First-principles data

Q: What does evGW0@r2SCAN give for Ag₄S₃O₃ [P1, No. 1] ((100) biaxial strain, ε = -2%) (remark: doubtful)?
A: The computed Eg (direct) is 0.686 eV.

Q: What does evGW0@PBEsol give for AgCuBeGeS₄ [I4̄, No. 82]?
A: The computed Eg (direct) is 1.609 eV.

Q: What does vdW-DF3-opt1 give for CdI2-type hafnium diselenide (+3.6% [11̄00]/[112̄0] shear strain)?
A: The computed Eg (direct) is 1.159 eV.
When unstrained HfSe2 (1T, P-3m1) is measured, the smallest direct gap is 2.02 eV (reflectivity).

Task: estimate the PBE0 result for AgCaSb [P6₃mc, No. 186].
Answer: computed Eg (direct) 1.857 eV